First-principles data

Crystal; Space group; System; expt.; Functional; Remark; Result
TaTiSi2; #65; neutral silicon vacancy (V_Si), 32-atom cell, from the pure elements; -; SevenNet-l3i5 (machine-learned potential); doubtful: it relaxed to a cell whose proportions differ from the given one's by over 8%; formation energy 0.49 eV
Mn2FeCo5; #139; -; -; MEAM (force field); -; bulk modulus 194 GPa
Ir3RuRh6Ni2Al12; #42; -; -; SevenNet-l3i5 (machine-learned potential); -; volume 13.4 Å³/atom
ZnCdGeSiO6; #146; copper at the cadmium position (Cu_Cd), 1 in 4; -; r²SCAN; -; substitution energy 1.84 eV
anatase-type zirconium(IV) oxide; -; (110) surface, 4.2 Å film; ZrO2 (phase not stated): electron affinity 2.5 eV; RPBE; -; electron affinity 2.36 eV
ScZnInO4; #160; neutral scandium vacancy (V_Sc), 28-atom cell; -; PBE; -; "calculated widest gap near the Fermi level 1.727 eV; calculated gap between filled and empty levels 0.000 eV"
cubic Laves phase ZrNi2; -; cobalt at the nickel position (Co_Ni), 1 in 16; -; PBEsol; -; density of states within about 0.4 eV of the Fermi level 1.013 states/eV per atom
Mg3BrCl5; -; sheet; -; PBEsol; -; mean in-plane Young's modulus of the sheet 36.92 N/m
Ge3Si13; #6; -; -; HSE06; -; "calculated widest gap near the Fermi level 1.190 eV; calculated gap between filled and empty levels 1.190 eV"
InGaAl2O6; #146; neutral aluminum vacancy (V_Al) (site 1 of 2), 40-atom cell; -; PBEsol; -; "calculated widest gap near the Fermi level 2.791 eV; calculated gap between filled and empty levels 0.000 eV"
CdMnTe2; #8; neutral tellurium vacancy (V_Te) (next to 1 Cd and 3 Mn), 32-atom cell, from the pure elements; -; PET-OMat-S (machine-learned potential); -; formation energy 2.95 eV
rock salt scandium monophosphide; #225; -; formation enthalpy -343 kJ/mol, or -1.78 eV/atom (298 K, Knudsen effusion at 1767-2209 K); PBE; -; formation energy -1.52 eV/atom
B2 RuTi; #221; -; -; PBEsol; -; "density of states within about 0.2 eV of the Fermi level 0.254 states/eV per atom; mean Fermi velocity 7.313 10⁵ m/s"
SrAg2; Imma; (110) surface, 10.1 Å film; -; PBEsol; -; work function 3.20 eV
BaLaCuBO5; #100; silver at the copper position (Ag_Cu), 1 in 4; -; vdW-DF-cx; -; density of states within about 0.4 eV of the Fermi level 0.089 states/eV per atom
Mo3S4SeTe; Cm; -; -; PET-OMat-S+D3(BJ) (machine-learned potential); -; "shear modulus (Hill average) 35.94 GPa; Young's modulus (Hill average) 89.49 GPa; Poisson's ratio (Hill average) 0.245"
magnesium monosulfide; #186; lithium at the magnesium position (Li_Mg) (site 4 of 4), 1 in 24; -; r²SCAN; -; largest spin moment on one atom 0.168 μB
CuPt-ordered InGaSb2; #160; -; -; MACE-MPA-0 (machine-learned potential); -; volume 33.0 Å³/atom
wilkmanite (trinickel tetraselenide); -; -; -; PBE; -; density of states within about 0.2 eV of the Fermi level 0.543 states/eV per atom
ScInO3; #148; (0001) surface, 9.5 Å film; -; LDA; -; "mean distance to the nearest neighbour 2.038 Å; distance between the film's outermost nuclei 7.188 Å; shortest distance between two atoms 1.969 Å"
CrPCl; #156; sheet, 2 layers; -; HSE06; -; magnetic moment 0.67 μB/atom
CaIn2Si2; #3; antimony at the silicon position (Sb_Si) (5-fold site), 1 in 12; -; r²SCAN; -; density of states within about 0.4 eV of the Fermi level 0.164 states/eV per atom
B2 ScCd; -; (110) surface, 9.9 Å film; -; PET-MAD-S 1.6 (machine-learned potential); -; surface energy 1.24 J/m2
GeP3; R-3m; -; volume 17.81 Å³/atom (diffraction); PBEsol; -; volume 17.1 Å³/atom
SiGe5C6; P31m; (10-10) surface, 4.8 Å film; -; LDA; -; electron affinity 4.86 eV
Ni4GeSi3; #146; -; -; r²SCAN; -; formation energy -0.29 eV/atom
indium(II) sulfide; #187; sheet, 2 layers; -; LDA; -; electron affinity 5.04 eV
Pd2GeSi; #4; (100) surface, 4.9 Å film; -; PBE; -; density of states within about 0.2 eV of the Fermi level 0.244 states/eV per atom
Si3C2Ge; #156; arsenic at the germanium position (As_Ge), 1 in 4; -; PBE+D3(BJ); doubtful; substitution energy 1.33 eV
YAl5N6; #156; lead at the aluminum position (Pb_Al) (site 2 of 5), 1 in 15; -; PBEsol; -; "calculated widest gap near the Fermi level 0.826 eV; calculated gap between filled and empty levels 0.038 eV"
Cu2AgTaSe4; #111; -; -; PET-OMat-S (machine-learned potential); -; bulk modulus 30 GPa
Pt2GeSi; #31; (100) surface, 5.5 Å film; -; PBEsol; -; work function 4.84 eV